Calculated properties

According to MACE-MPA-0 (machine-learned potential), a substitutional silicon impurity at the nitrogen site (SiN) in InAlNSb in R3m (1 in 7) has a substitution energy of 0.7 eV. At the DFT (PBE) level, the (010) facet of Mo-Al compound MoAl₂ in Cmmm (6.1 Å film) shows a surface energy of 1.8 J/m2. At the vdW-DF-cx level, a substitutional palladium impurity at the zirconium site (PdZr) (site 1 of 2) in HfZr₃O₈ (hafnium zirconium oxide) in Immm (1 in 6) (remark: doubtful: it includes the strain energy of another functional's geometry) shows a substitution energy of 10.0 eV. Experimentally, undoped AlP (zincblende, F-43m) has a band gap of 2.52 eV (300 K, indirect). According to revPBE+D3(BJ), Si substituting for P in AlP in I-4m2 (under -0.8% of biaxial strain in the (001) plane, 1 in 27) (remark: doubtful: the moment doesn't fit the electron count, so bands are partly filled on this k-mesh) has a calculated widest gap near the Fermi level of 1.319 eV and a calculated gap between filled and empty levels of 0.000 eV. At the MACE-MPA-0 (machine-learned potential) level, Fe2Ni3 in R-3m shows a shear modulus (Hill average) of 71.62 GPa, a Young's modulus (Hill average) of 189.7 GPa and a Poisson's ratio (Hill average) of 0.325. According to MACE-MPA-0 (machine-learned potential), Li₂SO in P6₃mc has a volume of 13 Å³/atom. According to DFT-LDA, a neutral vacant silicon site (VSi) (site 2 of 4) in TaSi₄C₅ in P3m1 (40-atom cell) has a density of states within about 0.4 eV of the Fermi level of 0.243 states/eV per atom. According to DFT (PBEsol), the (110) facet of Mn-Co-Ni compound Mn₂CoNi in P4/mmm (4.0 Å film) has a net magnetic moment of 2.1 μB/atom. According to LAK, a (001) film of ScN (about 11 Å thick, with In for the outermost Sc) has an electron affinity of 3.2 eV. According to DFT (PBE), a 2D form of Ba₃CaBi₄S₈F₄ (remark: doubtful) has an electron affinity of 4.5 eV. According to HSE06 hybrid DFT, a 2D form of boron nitride (BN) has a calculated band gap of 5.6 eV. According to DFT (PBEsol), B₈As₄Bi₃Sb in I4̄m2 (remark: doubtful: it includes the strain energy of another functional's geometry) has an energy of mixing from B2AsSb and B2AsBi in the P-4m2 structure of 2.794 meV/atom. At the SevenNet-l3i5 (machine-learned potential) level, a sheet of TiOBr in Pmmn (1 layer) (remark: doubtful: it includes the strain energy of another functional's geometry) shows a formation energy of -2.2 eV/atom. At the HSEsol level, W₃MoTe₇Se in Pm shows a calculated band gap of 0.0 eV. At the DFT-LDA level, Cd₂Zn₂SeTe₃ in Pmm2 shows a calculated widest gap near the Fermi level of 0.464 eV and a calculated gap between filled and empty levels of 0.464 eV. According to PW91, the (100) facet of TiVO₄ (titanium vanadium oxide) in P4̄2₁m (6.8 Å film) has a net magnetic moment of 0.2 μB/atom. At the DFT (PBEsol) level, a neutral vacant silicon site (VSi) (6-fold site) in NbReSi (niobium rhenium silicide) in P31m (27-atom cell) shows a mean outward shift of the defect site's first shell of neighbours of -0.092 Å and a largest shift of a host atom of 0.102 Å. According to r2SCAN meta-GGA, GaAlN2 in R3m has a calculated band gap of 3.2 eV. At the revTPSS level, SiPb in P6₃mc shows a density of states within about 0.4 eV of the Fermi level of 0.135 states/eV per atom. At the DFT (PBE) level, the (100) surface of orthorhombic NiGe in Pnma (10.8 Å film) shows a surface energy of 1.7 J/m2. According to mBJ, a substitutional indium impurity at the magnesium site (InMg) in rutile-type magnesium dihydride (1 in 16) has a calculated widest gap near the Fermi level of 3.830 eV and a calculated gap between filled and empty levels of 0.000 eV. At the PET-OMat-S (machine-learned potential) level, the (110) facet of Nb-Mo compound NbMo in I4₁/amd (4.5 Å film) shows a surface energy of 2.4 J/m2. At the SevenNet-l3i5 (machine-learned potential) level, a neutral Al vacancy in Al3GaSb4 in P-43m (32-atom cell, from the pure elements) shows a formation energy of 1.2 eV. In experiments on Ge2SSe (alloy, Pnma), the band gap is 1.28 eV (optical absorption). According to DFT (PBEsol), Ge₂SSe in P2₁/m has a calculated band gap of 1.0 eV.